Calculated properties

Q: What does HSE06+D3 give for zincblende indium monophosphide (#216)?
A: The static k value is 11.5.
Measurements on it find a static permittivity of 12.35 (cubic).

Q: What does revPBE+D3 give for barium gadolinium niobate double perovskite (#87)?
A: The static k value is 50.0.
When it is measured, the static permittivity is 40 (Hakki-Coleman resonator).

Task: estimate the PBE result for perovskite rubidium trifluoromanganate (#221).
Answer: static k value 10.4
Experimentally, it has a static permittivity of 7.1 (single crystal, infrared reflectivity at room temperature).

Task: estimate the r2SCAN+rVV10 result for cubic Sr(NO3)2 (strontium dinitrate) (#205).
Answer: static k value 5.4
Experiment gives it a static permittivity of 5.3 (cubic, single crystal).

Q: What does r2SCAN+rVV10 give for HgIn2Te4 (I-42m)?
A: The static k value is 14.4.
Measurements on HgIn2Te4 (I-42m) find a static permittivity of 9.64 (defect stannite, single crystal, along c, 300 K, infrared reflectivity).

Task: estimate the r2SCAN+U, with HSE06's ε∞ result for monoclinic BaCuB2O5 (#5).
Answer: static k value 7.5
Measurements on BaCuB2O5 (C2) find a static permittivity of 7.3 (ceramic, microwave frequency).

Q: What does PBE+D3 give for tetragonal spinel lithium zinc niobate (#95)?
A: The static k value is 17.3.
In experiments on it, the static permittivity is 15.6 (powder, microwave dielectric measurement).

Task: estimate the HSE06+D3 result for lawrencite (iron dichloride) (remark: D3 may have made this false).
Answer: static k value 6.2

Q: What does r2SCAN give for scheelite-type CaMoO4 (I41/a)?
A: The static k value is 10.9.
In the lab, it shows a static permittivity of 10.8 (ceramic, at microwave frequency).

Task: estimate the PBE0 result for rocksalt burnt lime.
Answer: static k value 13.9
Experimentally, CaO (Fm-3m) has a static permittivity of 11.8 (ceramic, at 1 MHz).

Task: estimate the r2SCAN+D3 result for monoclinic Ca3ZrSi2O9 (#14).
Answer: static k value 11.4
In the lab, Ca3ZrSi2O9 (P21/c) shows a static permittivity of 10.6 (cuspidine, ceramic, microwave frequency).

Q: What does r2SCAN+D3 give for NaCl-type strontium monosulfide?
A: The static k value is 10.2.
Experiment gives it a static permittivity of 9.4.

Task: estimate the r2SCAN+rVV10 result for langasite-type strontium tantalum gallium silicate.
Answer: static k value 13.8
As measured, Sr3Ga3TaSi2O14 (P321) has a static permittivity of 17.9 (Ca3Ga2Ge4O14 type, single crystal, along c).

Q: What does r2SCAN+D4 give for monoclinic barium neodymium titanium oxide BaNd2Ti3O10 (#11) (remark: it relaxed far from the starting structure)?
A: The static k value is 74.3.
Experiment gives BaNd2Ti3O10 (phase not stated) a static permittivity of 60 (ceramic, at 4.2 GHz).

Task: estimate the PBE result for BaZnF4 (Cmc21).
Answer: static k value 14.3

Q: What does RPBE give for wolframite-type magnesium wolframate (#13)?
A: The static k value is 15.7.
Experimentally, MgWO4 (P2/c) has a static permittivity of 18 (298 K, component eps11, 5-500 kHz).

Q: What does r2SCAN0 give for SmPO4 (P21/c)?
A: The static k value is 10.3.
When SmPO4 (P21/c) is measured, the static permittivity is 11.1 (ceramic, microwave frequency).

Q: What does PBEsol give for SmNbO4 (C2/c)?
A: The static k value is 20.9.
Measurements on it find a static permittivity of 18.8 (ceramic, microwave frequency (GHz)).

Q: What does r2SCAN+rVV10, with PBEsol+U's ε∞ give for Gd2CuO4 (I4/mmm)?
A: The static k value is 19.3.
Experimentally, it has a static permittivity of 13.5 (single crystal, in the basal plane, 300 K, infrared reflectance).

Task: estimate the HSE06+D3 result for Cs2W3O9(TeO3) (P63).
Answer: static k value 19.9

Q: What does r2SCAN+rVV10, with HSE06's ε∞ give for orthorhombic bismuth manganese oxide BiMn2O5 (#55)?
A: The static k value is 25.1.

Q: What does r2SCAN+D4 give for PrScO3 (Pnma)?
A: The static k value is 23.4.
When PrScO3 (Pnma) is measured, the static permittivity is 29 (film, along b, microwave microscopy).

Task: estimate the r2SCAN+rVV10 result for hexagonal lithium barium tantalum oxide LiBa4Ta3O12 (#186).
Answer: static k value 33.1
Measurements on LiBa4Ta3O12 (8H) find a static permittivity of 28 (polycrystal, 298 K).

Q: What does r2SCAN give for cubic aluminium arsenide?
A: The static k value is 10.2.
In experiments on AlAs (F-43m), the static permittivity is 10.06 (300 K).